{"formula": "PtPdTe2S2", "sg": "P2/m", "xc": "r²SCAN", "calculated band gap [eV]": 0.0}
{"formula": "ordered Zr0.5Ti0.5O2", "sg": "P21, #4", "observed": "Zr0.5Ti0.5O2 (alloy, Pbcn): band gap = 3.65 eV (diffuse reflectance at room temperature)", "xc": "revPBE", "calculated band gap [eV]": 2.5}
{"formula": "GeSn3O4", "case": "sheet", "xc": "r²SCAN", "calculated band gap [eV]": 3.2}
{"formula": "ordered PbSnS1.5Se0.5", "sg": "Cm, #8", "xc": "HSE06@PBE", "remark": "doubtful: the step to a band edge, which was taken from another method's bands, may not hold here", "calculated band gap [eV]": 0.0}
{"formula": "ordered WS0.75Se1.25", "sg": "Cm, #8", "xc": "HSE06@PBE", "calculated band gap [eV]": 1.2}
{"formula": "ordered Sn0.125Ge0.875", "sg": "Cm, #8", "observed": "Sn0.125Ge0.875 (alloy, Fd-3m): band gap = 0.49 eV (film, 4 K, photoluminescence peak)", "xc": "GGA-PBEsol", "calculated band gap [eV]": 0.0}
{"formula": "CuSbPCl", "sg": "P3m1, #156", "case": "(0001) in-plane biaxial strain of -2.25%, no out-of-plane cell relaxation", "xc": "PBE+D3(BJ)", "calculated band gap [eV]": 0.3}
{"formula": "MnTi2S2Se2", "sg": "C2/m", "xc": "revPBE", "calculated band gap [eV]": 0.0}
{"formula": "MnSbSe2I", "sg": "C2/m", "case": "spins ferromagnetic", "xc": "HSE06", "calculated band gap [eV]": 1.6}
{"formula": "Cu3S2Se", "sg": "P-6m2, #187", "case": "under uniaxial strain of +2.4% in the [0001] direction, other dimensions fixed", "xc": "GGA-PBEsol", "calculated band gap [eV]": 0.0}
{"formula": "InTe", "sg": "P63/mmc, #194", "observed": "InTe (P63/mmc): band gap = 2.1 eV (film, 1 layer, scanning tunnelling spectroscopy)", "xc": "HSE06", "calculated band gap [eV]": 1.0}
{"formula": "Nb3WO8", "sg": "P2/m, #10", "xc": "GGA-PBE", "calculated band gap [eV]": 0.0}
{"formula": "ordered Ge0.5Si1.5C3", "sg": "Cm, #8", "xc": "optB88-vdW", "calculated band gap [eV]": 0.0}
{"formula": "TaNb5N6", "sg": "P3m1, #156", "xc": "GGA-PBE", "calculated band gap [eV]": 0.0}
{"formula": "Li7Sn2", "sg": "Cmmm", "case": "+1% uniaxial strain along [010]", "xc": "LDA", "calculated band gap [eV]": 0.0}
{"formula": "CaZnPt3O8", "sg": "R3m, #160", "xc": "GGA-PBEsol", "calculated band gap [eV]": 1.3}